DFT results

According to DFT-HSE06, famatinite (Cu$_3$SbS$_4$) has a theoretical direct gap E$_g$^dir of 0.83 eV, a ρ$_{calc}$ of 4.64 g/cm³ and a decomposition energy (negative if stable) of -39 meV/atom. As measured, it has a band gap of 0.74 eV (famatinite, 298 K) and a density of 4.69 g/cm³ (famatinite, 299 K, X-ray cell volume). At the DFT-PBE level, chromium oxyhydroxide [P2$_1$3, no. 198] shows a volume of 7.6 Å^3/atom. In the lab, CrO(OH) (Pmn21) shows a volume of 7.82 Å³/atom (diffraction). According to r2SCANh, hexagonal perovskite Ta$_4$Ba$_5$O$_{15}$ has a magnetic moment of 0.00 μ_B/atom. At the DFT-HSE06 level, MgPb$_2$BaF$_8$ [P4/mmm, no. 123] shows a theoretical band-gap energy of 5.73 eV. At the r2SCAN+rVV10 level, Ca2BN2(N3) [C2/m] shows a theoretical band-gap energy of 2.98 eV. According to r2SCAN+U, V$_2$CaO$_4$ [P2$_1$/c, no. 14] has a formation enthalpy of -2.81 eV per atom. At the DFT-r2SCAN level, FeLa$_2$O$_2$S$_2$ [Pccm, no. 49] shows a formation enthalpy of -2.62 eV per atom. According to r2SCAN+rVV10, NbTaCl$_2$F$_6$ [C2, no. 5] has a magnetic moment of 0.00 μ_B/atom. At the DFT-r2SCAN level, MoB$_2$O$_6$ [Pmn2$_1$, no. 31] shows a volume of 12.3 Å^3/atom. At the DFT-r2SCAN level, ZrMg$_2$Sc$_3$Si$_4$ [Cmcm, no. 63] shows a formation enthalpy of -0.70 eV per atom. At the DFT-r2SCAN level, CrMnRaO$_4$ [Cc, no. 9] shows a magnetic moment of 0.43 μ_B/atom. According to DFT-r2SCAN, PtNbB [Cmcm, no. 63] has a G of 134 GPa and an elastic modulus (E) of 346 GPa. At the r2SCAN+U level, NiSrBaPoO$_6$ [F$\bar{4}$3m, no. 216] shows a ρ$_{calc}$ of 7.14 g/cm³ and a decomposition energy (negative if stable) of 23 meV/atom. At the DFT-r2SCAN level, arsenopyrite-type rhodium diphosphide [P2$_1$/c, no. 14] shows a ρ$_{calc}$ of 6.04 g/cm³, a decomposition energy (negative if stable) of -38 meV/atom and a cohesive energy (E$_{coh}$) of 4.81 eV per atom. In the lab, RhP2 (P21/c) shows a density of 6.12 g/cm³ (arsenopyrite, 298 K). According to DFT-r2SCAN, La$_3$SbTe$_3$ [C2, no. 5] has a magnetic moment of 0.00 μ_B/atom. At the DFT-PBE level, ZrTaW [Imma] shows a bulk elastic modulus of 182 GPa.